First-principles data

According to PBEsol, BaSr3F8 (R-3m, no. 166) (biaxial ε∥ = -0.5%, (0001) plane) (remark: doubtful) has a hole mass (harmonic mean over directions) of 2.801 m_e.
According to PBEsol, Mg4Zn3O7 (R-3m, no. 166) (+3% axial strain along [1-100] at fixed cross-section) has a mean electron mass of 0.32 electron masses.
According to PBEsol, Ni3Fe (R-3m, no. 166) ((0001)-plane biaxial strain: +2%, cell clamped out of plane) has a mean distance to the nearest neighbour of 2.481 Å, a shortest distance from Fe to its first shell of neighbours of 2.480 Å and a longest distance from Fe to its first shell of neighbours of 2.510 Å.
According to r2SCAN, Os (P63/mmc) has a volume of 14.0 Å³ per atom. Experimentally, it has a volume of 13.99 Å³/atom (diffraction).
At the PET-OMAD-S (machine-learned potential) level, LiInO2 (R-3m, no. 166) (under uniaxial strain of -1.5% in the [0001] direction) (remark: without LO-TO splitting) shows a top optical phonon of 475 cm⁻¹.
According to SevenNet-0 (machine-learned potential), TiTaRu2 (Fm-3m, no. 225) (at p = 12 GPa) has a volume of 14.7 Å³ per atom.
At the r2SCAN level, HfSnO4 (P4/nbm) shows a volume of 11.1 Å³ per atom.
At the RPBE level, SnSi11 (R3, no. 146) shows a computed band gap of 0.39 eV.
At the PBE level, Zn2SnSiO6 (R3) (+1.2% biaxial strain in the (0001) plane) shows a hole mass (harmonic mean over directions) of 2.288 m_e, an energy relative to the unstrained cell of 3.680 meV/atom and a mean in-plane stress, positive in tension of 4.510 GPa.
According to PBE+U, Ni2SbO5 (I4_1/amd, no. 141) has an energy of formation of -1.26 eV per atom.
At the PBE level, Cs4PbSnSe6 (Cm, no. 8) (biaxial ε∥ = +1%, (001) plane) shows a longest distance from Cs to its first shell of neighbours of 4.531 Å and a strain normal to the (001) plane of -0.665 %.
According to MACE-MPA-0 (machine-learned potential), PtAu (R-3m, no. 166) has a volume of 16.7 Å³ per atom.
At the MACE-MPA-0 (machine-learned potential) level, Na4MgAu (I422, no. 97) (biaxial ε∥ = -1.5%, (110) plane) shows a volume of 28.4 Å³ per atom.
According to PET-OMat-S (machine-learned potential), SbAlPAs (P3m1, no. 156) has a volume of 28.4 Å³ per atom.
At the EAM (force field) level, TiTaCo6 (P4/mmm, no. 123) shows a bulk modulus of 185 GPa.
At the LDA level, HfGeO4 (Pc, no. 7) (remark: doubtful) shows a hole mass (harmonic mean over directions) of 3.174 m_e.
At the PET-OMAD-S (machine-learned potential) level, Pt2NCl (P-4m2, no. 115) shows an elastic constant C44 of 7.14 GPa and a Poisson's ratio (Hill average) of 0.426.
According to PBEsol, V2O5 (C2/m, no. 12) (fixed Ta2O5 cell) (remark: doubtful: it relaxed to a cell whose proportions differ from the given one's by over 8%; without LO-TO splitting) has a top optical phonon of 939 cm⁻¹. Measurements on unstrained V2O5 (Pmmn) find a highest zone-centre phonon of 992 cm⁻¹ (Raman spectroscopy).
At the PBEsol level, GeBi2S2Te2 (I-4m2, no. 119) shows a density of 7.081 g/cm³, a mean distance to the nearest neighbour of 2.804 Å, a lattice constant a of 5.907 Å, a lattice constant c of 10.89 Å and a mean distance from the Bi site to its 6 nearest neighbours of 2.969 Å.
At the PET-OMat-S+D3(BJ) (machine-learned potential) level, ZrMo2O8 (P-3m1) (+1.5% biaxial strain in the (0001) plane) shows an energy relative to the unstrained cell of 1.670 meV/atom and a mean in-plane stress, positive in tension of 1.337 GPa.
At the MACE-MPA-0 (machine-learned potential) level, Au2BiGaO4 (P-3m1, no. 164) shows a lowest optical phonon at the zone centre (negative if imaginary) of 33.92 cm⁻¹.
According to r2SCAN+D3(BJ), AgAl (Cmmm) has a computed band gap of 0.00 eV.
According to PET-OMat-S (machine-learned potential), Ga3P2As (P3m1, no. 156) (under uniaxial strain of +2.25% in the [0001] direction) (remark: without LO-TO splitting) has a top optical phonon of 341 cm⁻¹.
According to SCAN, Zn4SeTe3 (P3m1, no. 156) (remark: doubtful: the cell isn't fully relaxed) has a mean electron mass of 0.13 electron masses.
At the PET-OMat-S (machine-learned potential) level, Fe13Mn3 (P4/mmm, no. 123) shows a bulk modulus of 151 GPa.
At the PBEsol level, Be4TeO7 (F-43m, no. 216) (at p = 3 GPa) shows a volume of 9.0 Å³ per atom. In experiments on Be4TeO7 (F-43m) at ambient pressure, the volume is 9.06 Å³/atom (diffraction).
According to PBE, cubic Ba2BiTaO6 (Fm-3m, no. 225) has a volume of 16.3 Å³ per atom.
At the PBEsol level, Pb4C3Ge (Amm2, no. 38) shows a volume of 21.4 Å³ per atom.
According to PBEsol, Cu3Sn2Sb2 (Cm) has a density of 8.080 g/cm³, a mean distance to the nearest neighbour of 2.674 Å, a lattice constant a of 12.45 Å, a lattice constant b of 4.200 Å, a lattice constant c of 5.619 Å and a β of the conventional cell of 110.1 °.
At the MACE-MPA-0 (machine-learned potential) level, Sr3SnTi2O9 (P4/mmm, no. 123) shows a volume of 12.8 Å³ per atom.
At the PBEsol level, BaSrTi2O6 (Cm, no. 8) shows a lattice constant a of 5.593 Å, a lattice constant b of 5.584 Å, a lattice constant c of 7.892 Å, a density of 5.615 g/cm³, a mean distance to the nearest neighbour of 2.057 Å and a β of the conventional cell of 90.13 °.
At the HSE06 level, a two-dimensional (2D) nanosheet of WMoS2Se2 shows an ionization potential of 5.86 eV.